crystal; space group; method; result; experimental value
Ba2Cs2NpO6; C2/m; r2SCAN+U; "theoretical minimum direct energy gap 3.05 eV; bandgap calculated with spin–orbit coupling (SOC) 2.71 eV"; -
Al2CeO6Y; Imm2; hybrid DFT (HSE06); theoretical minimum direct energy gap 3.50 eV; -
AlO6RuSr2; Fm-3m; GW (G0W0@r2SCAN); "theoretical minimum direct energy gap 1.93 eV; quasiparticle weight at the valence band maximum 0.71; renormalisation factor Z at the conduction-band minimum 0.71"; -
B4Fr2O9Si; C2; hybrid DFT (HSE06); "theoretical minimum direct energy gap 6.05 eV; bandgap calculated with spin–orbit coupling (SOC) 6.02 eV; theoretical minimum direct band gap with spin-orbit coupling 6.05 eV"; -
LiN4RuSr2; P21/m; hybrid DFT (HSE06); theoretical minimum direct energy gap 0.91 eV; -
C14H12ClN5; P-1; hybrid DFT (HSE06); "theoretical minimum direct energy gap 4.24 eV; bandgap calculated with spin–orbit coupling (SOC) 4.19 eV"; -
C8H9NO4S; P-1; hybrid DFT (HSE06); "theoretical minimum direct energy gap 3.91 eV; bandgap calculated with spin–orbit coupling (SOC) 3.77 eV"; -
Co3MnNa3O8; R-3m; hybrid DFT (HSE06); theoretical minimum direct energy gap 3.71 eV; -
wurtzite-stannite Cu2MnS4Si; -; hybrid DFT (HSE06); theoretical minimum direct energy gap 2.90 eV; -
AlNaSSe; I212121; hybrid DFT (HSE06); "theoretical minimum direct energy gap 4.17 eV; bandgap calculated with spin–orbit coupling (SOC) 4.13 eV"; -
BiNSe2Th; P4/nmm; hybrid DFT (HSE06); "theoretical minimum direct energy gap 1.02 eV; bandgap calculated with spin–orbit coupling (SOC) 0.15 eV; theoretical minimum direct band gap with spin-orbit coupling 0.39 eV"; -
Ba2PN3; P-1; hybrid DFT (HSE06); "theoretical minimum direct energy gap 3.04 eV; bandgap calculated with spin–orbit coupling (SOC) 2.91 eV"; -
Cl2FMnRb; P4/mmm; hybrid DFT (HSE06); theoretical minimum direct energy gap 5.69 eV; -
lanthanum vanadate (LaVO4); I41/a; hybrid DFT (HSE06); "theoretical minimum direct energy gap 4.81 eV; bandgap calculated with spin–orbit coupling (SOC) 4.68 eV"; LaVO4 (monoclinic monazite, P21/c): band gap = 3.5 eV (powder)
Cl6MgPu2; C2/m; hybrid DFT (HSE06); theoretical minimum direct energy gap 1.25 eV; -
Cs2F2S2U; C2/m; hybrid DFT (HSE06); theoretical minimum direct energy gap 3.13 eV; -